First-principles data

Within DFT-r2SCAN, TaK<sub>2</sub>SbO<sub>6</sub> [P4/mmm] (+3% uniaxial deformation along [110], cell otherwise fixed) is found to have a nearest-neighbor distance averaged over all atoms of 2.165 Å, a minimum first-shell coordination distance d<sub>min</sub> of O of 1.979 Å and a longest O bond length in the first coordination shell of 2.023 Å.

Within DFT-PBEsol, rock-salt HfC is found to have a density of states within about 0.2 eV of the Fermi energy of 0.144 states/eV per atom, a G<sub>H</sub> of 194.6 GPa, a Hill Young's modulus E<sub>H</sub> of 465.9 GPa, a C<sub>11</sub> of 553.3 GPa, a C<sub>12</sub> of 107.8 GPa and a C<sub>44</sub> of 177.8 GPa. In experiments on it, the shear modulus is 195 GPa (room-temperature experiment of Brown et al. 1966), the Young's modulus is 424 GPa (rock salt), the C11 is 500 GPa (B1 NaCl, 298 K), the C12 is 114 GPa (B1 NaCl, 298 K) and the C44 is 180 GPa (B1 NaCl, 298 K).

Within PBE+D3(BJ)+U, ZnSn<sub>2</sub>O<sub>3</sub> [Cmm2] is found to have an electron effective mass m* of 0.49 m_0.

NiAs-type MoN [P6<sub>3</sub>/mmc] (ε_[1-100] = -1.5%, uniaxial) was studied in DFT-PBE, where its unit-cell edge length a equals 2.829 Å, its c lattice constant equals 5.697 Å, its crystallographic density D<sub>x</sub> equals 9.160 g/cm^3, its nearest-neighbor distance averaged over all atoms equals 2.170 Å, its minimum first-shell coordination distance d<sub>min</sub> of N equals 2.170 Å and its longest N bond length in the first coordination shell equals 2.175 Å. As measured, unstrained MoN (phase not stated) has a density of 9180 kg/m³.

Li<sub>2</sub>SbOF<sub>5</sub> [P3<sub>1</sub>] was studied in HSE06@PBE, where its calculated lowest direct bandgap equals 4.484 eV.

Within GW (G0W0 from PBE), BaCaTi2O6 [P4/mmm] is found to have a calculated energy gap of 3.36 eV.

Sn<sub>2</sub>Hf<sub>2</sub>PI [P4mm] was studied in DFT-PBEsol (remark: doubtful), where its density of states within about 0.2 eV of the Fermi energy equals 0.242 states/eV per atom.

ZnLu<sub>2</sub>S<sub>4</sub> [Fd-3m] was studied in HSE06@PBE, where its calculated energy gap equals 1.65 eV. Experimentally, ZnLu2S4 (olivine type, Pnma) has a band gap of 3.7 eV.

Within RPBE+SOC, MoNbAs<sub>4</sub> [Cm] (ε_[010] = +2.4%, uniaxial) is found to have a density of states within about 0.2 eV of the Fermi energy of 0.492 states/eV per atom.

Cr<sub>3</sub>YSr<sub>2</sub>O<sub>8</sub> [P4/mmm] was studied in PBE+U, where its net spin moment equals 0.00 μ_B/atom.

Within DFT-r2SCAN, HfNbB4 [P6/mmm] is found to have an atomic volume of 9.5 A^3/atom.

Within DFT-PBE, InScN<sub>2</sub> [P-6m2] (ε_[0001] = +2.4%, uniaxial) is found to have a strain energy per atom of 3.709 meV atom⁻¹ and a tension-positive uniaxial stress of 3.469 GPa.

Al<sub>4</sub>PSb<sub>3</sub> [Pmm2] (biaxial ε<sub>∥</sub> = -1%, (001) plane) was studied in DFT-PBEsol, where its atomic volume equals 26.6 A^3/atom.

PbScPI<sub>2</sub> [P-6m2] was studied in DFT-r2SCAN, where its calculated lowest direct bandgap equals 1.167 eV.

Within DFT-r2SCAN, Al<sub>3</sub>InNAs<sub>3</sub> [Cm] (+3% (001) biaxial strain, out-of-plane dimension fixed) is found to have a calculated lowest direct bandgap of 0.738 eV.

FeSi-type CoSi was studied in DFT-PBEsol, where its K<sub>0</sub> equals 242 GPa. As measured, CoSi (P213) has a bulk modulus of 207 GPa.

Within DFT-PBE, Ni<sub>3</sub>FeB<sub>3</sub> [Cc] (+1.6% (001) biaxial strain, out-of-plane dimension fixed) is found to have a density of states within about 0.4 eV of the Fermi energy of 0.598 states/eV per atom, a DOS spin polarization near E<sub>F</sub> of -19.29 %, a largest local magnetic moment (spin contribution) of 1.359 Bohr magnetons, a strain energy per atom of 7.404 meV atom⁻¹ and a mean biaxial stress (tension positive) of 8.412 GPa.

Within PET-OMAD-S+D3(BJ) (machine-learned potential), a sheet of PtTe<sub>2</sub> (remark: without LO-TO splitting) is found to have a highest phonon wavenumber at q = 0 (without LO–TO splitting) of 193 cm⁻¹.

Within DFT-PBEsol, Co<sub>8</sub>NbTaTi<sub>2</sub> [R3m] (at p = 2.5 GPa) is found to have a relative volume change of -0.977 %.

Within DFT-PBEsol, chalcopyrite ZnGeP<sub>2</sub> [I-42d] is found to have an electron effective mass m* of 0.35 m_0.

TaRu3 [Pm-3m] (+1% uniaxial strain along [110]) was studied in DFT-PBEsol (remark: doubtful: the k-mesh, or the interpolation on it, may be too coarse), where its strain energy per atom equals 1.575 meV atom⁻¹ and its tension-positive uniaxial stress equals 3.676 GPa.

Within LDA (VWN), Sn<sub>2</sub>TiZrS<sub>8</sub> [P2/m] is found to have a density of states within about 0.4 eV of the Fermi energy of 0.191 states/eV per atom.

Within DFT-PBE, AlScYN<sub>3</sub> [Imm2] is found to have a calculated energy gap of 0.57 eV.

ZnSn<sub>3</sub>O<sub>4</sub> [R3m] (at p = 1 GPa) was studied in rev-vdW-DF2, where its unit-cell edge length a equals 3.721 Å, its c lattice constant equals 33.40 Å, its crystallographic density D<sub>x</sub> equals 6.040 g/cm^3 and its nearest-neighbor distance averaged over all atoms equals 2.149 Å.

A15 GaV<sub>3</sub> was studied in DFT-PBE, where its atomic volume equals 13.7 A^3/atom.

Cr2CN [P-6m2] was studied in rSCAN, where its density of states within about 0.2 eV of the Fermi energy equals 0.440 states/eV per atom.

Within DFT (LDA), VMg<sub>4</sub>N<sub>4</sub> [P-43m] (biaxial ε<sub>∥</sub> = +2.4%, (110) plane) is found to have a density of states within about 0.2 eV of the Fermi energy of 0.374 states/eV per atom, a DOS spin polarization near E<sub>F</sub> of 96.25 % and a largest local magnetic moment (spin contribution) of 0.924 Bohr magnetons.

Al<sub>4</sub>GaAs<sub>5</sub> [Imm2] was studied in DFT (LDA), where its atomic volume equals 22.3 A^3/atom.

AlGa<sub>2</sub>As<sub>3</sub> [Imm2] (biaxial ε<sub>∥</sub> = +0.8%, (001) plane) was studied in DFT-PBE, where its calculated energy gap equals 0.77 eV.

LuSi2TaO8 [I-4] (+1.2% biaxial strain in the (001) plane) was studied in DFT-PBE, where its lattice strain perpendicular to the (001) planes equals -1.069 %.

Ti<sub>2</sub>SeS [Imm2] was studied in DFT-PBEsol, where its density of states within about 0.2 eV of the Fermi energy equals 0.191 states/eV per atom and its average v<sub>F</sub> equals 2.473 10⁵ m/s.

Within DFT-PBE, Bi<sub>4</sub>Pt [P4/nbm] (under +5.4% shear between [110] and [001]) (remark: doubtful) is found to have an electronic density of states at the Fermi level N(E<sub>F</sub>) of 0.466 states/eV per atom.